DFT results

When CsInS₂ in I4/mcm is calculated with GW (G0W0 from PBEsol), the theoretical minimum vertical band gap is 3.439 eV.
We ran PBE on LiMgAs in F-43m and found that its theoretical minimum vertical band gap is 1.622 eV.
We ran HSE06@PBE on In₂GaPAs₂ in Cm and found that its theoretical minimum vertical band gap is 0.817 eV.
We ran PBEsol on a sheet of InGaTe2 and found that its theoretical minimum vertical band gap is 1.362 eV.
We ran GW (G0W0 from PBE) on WMoS₂Se₂ in P6̄m2 (ε_[11̄00] = -2%, uniaxial) (remark: doubtful) and found that its theoretical minimum vertical band gap is 1.691 eV. Experimentally, WMoS2Se2 (alloy, P63/mmc) has an optical gap of 1.74 eV (nanostructure, UV-Vis absorbance).
When Mg3Zn2O5 in R-3m is calculated with LDA, the theoretical minimum vertical band gap is 2.951 eV.
We ran HSE06@PBE on SiO₂ in Cmce and found that its theoretical minimum vertical band gap is 7.195 eV. In the lab, SiO2 (P42/mnm) shows an optical gap of 8.75 eV (single crystal, 290 K, optical absorption threshold).
When ScGaO3 in Pnma (-0.75% uniaxial strain along [001]) is calculated with LDA (VWN), the theoretical minimum vertical band gap is 4.034 eV.
When a 2D sheet of HfSSe (in the PtSSe lattice) is calculated with LDA, the theoretical minimum vertical band gap is 0.512 eV.
When In2AlPAs2 in Cm (at 2 GPa) is calculated with GW (G0W0 from PBEsol), the theoretical minimum vertical band gap is 1.214 eV.
We ran PW91 on GaAlS₃ in Cm and found that its theoretical minimum vertical band gap is 1.207 eV.
When InB₂N₃ in C2/m is calculated with r²SCAN+rVV10, the theoretical minimum vertical band gap is 0.301 eV.